First-principles data

When MgSiP2 (I-42d) is measured, the volume is 20.65 Å³/atom (diffraction). According to LAK, chalcopyrite MgSiP2 in I-42d has a volume of 21 Å³ per atom. At the r2SCANh level, matlockite-type BaClF in P4/nmm shows an energy of formation of -3.7 eV per atom. In experiments on Cs2ZnGe3Se8 (P212121), a = 7.576, b = 12.619, c = 17.654 Å (293 K, diffraction, on the paper's own axes). According to revTPSS, Cs2ZnGe3Se8 in P212121 has a lattice constant a of 7.637 Å, a lattice constant b of 13.415 Å and a lattice constant c of 17.775 Å. As measured, BiB3O6 (C2) has a refractive index of 1.7806 (at 589 nm, least principal value). According to r2SCAN with spin-orbit coupling, by independent particles and with the shift to HSE06's gap, at long wavelengths, alpha-BiB3O6 in C2 (r²SCAN-relaxed geometry) has a refractive index of 1.82 and a birefringence of 0.130. In experiments on Fe3Al (Fm-3m), the saturation moment per atom is 1.3 μB. At the B3LYP level, D03-ordered Fe3Al shows a net moment of 2.0 μB per atom. Measurements on Pd (Fm-3m) find a longitudinal speed of sound of 4372 m/s (polycrystal, 293 K), a transverse speed of sound of 1900 m/s (fcc) and a Debye temperature of 274 K (fcc). At the revPBE+D3 level, Pd in Fm-3m shows a longitudinal speed of sound of 4.77 km/s, a transverse speed of sound of 2.15 km/s and a Debye temperature of 293 K. At the HSE06 with spin-orbit coupling level, Tl4Ta2S11 in P-1 (geometry: r2SCAN-rVV10) shows a computed band gap of 2.1 eV. When ThRh3 (Pm-3m) is measured, the formation enthalpy is -241 kJ/mol (high-temperature direct synthesis calorimetry). At the vdW-DF3-opt2 level, L12 ThRh3 shows an energy of formation of -0.7 eV per atom. Measurements on MgWO4 (P2/c) find a highest zone-centre phonon of 916.8 cm⁻¹ (wolframite, 298 K, highest Raman-active mode, Ag; infrared modes not listed, Raman spectroscopy). At the r2SCAN meta-GGA level, huanzalaite (MgWO4) (remark: without LO-TO splitting) shows a top optical phonon of 921 cm⁻¹. At the AM05 level, SrCd2Sb2 in P-3m1 shows an energy of formation of -0.5 eV per atom. Measurements on Ni2TiAl (Fm-3m) find a = 5.895 Å (Heusler, fully ordered, Guinier X-ray powder diffraction). According to optB88-vdW, Ni2TiAl in Fm-3m has a lattice constant a of 5.885 Å. According to RPBE, L12 ZrRh3 has a bulk modulus of 198 GPa. Measurements on Ag (Fm-3m) find a C44 of 46 GPa (fcc, single crystal). According to optB88-vdW, fcc Ag has an elastic constant C33 of 117 GPa, an elastic constant C44 of 40.9 GPa and an elastic constant C66 of 40.9 GPa. When EuTe (Fm-3m) is measured, a = 6.6 Å (NaCl type, 298 K). According to DFT (PBE), rock-salt EuTe has a lattice constant a of 6.538 Å. In experiments on Tl (P63/mmc), the shear modulus is 2.8 GPa (hexagonal), the Young's modulus is 8.1 GPa (hexagonal), the Poisson's ratio is 0.45 (α-Tl, hcp), the C11 is 40.8 GPa (single crystal, 300 K), the C12 is 35.4 GPa (single crystal, 300 K) and the C13 is 29 GPa (single crystal, 300 K). At the B3LYP level, Tl in P63/mmc shows an isotropic shear modulus of 5.48 GPa, an isotropic Young's modulus of 15.2 GPa, an isotropic Poisson's ratio of 0.390, an elastic constant C11 of 27.7 GPa, an elastic constant C12 of 20.3 GPa and an elastic constant C13 of 17.5 GPa. Measurements on BaZn2As2 (tetragonal ThCr2Si2-type (beta), I4/mmm) find a band gap of 0.23 eV (ceramic, four-probe dc conductivity). At the rVV10 level, alpha-BaZn2As2 in Pnma shows a computed band gap of 0.2 eV.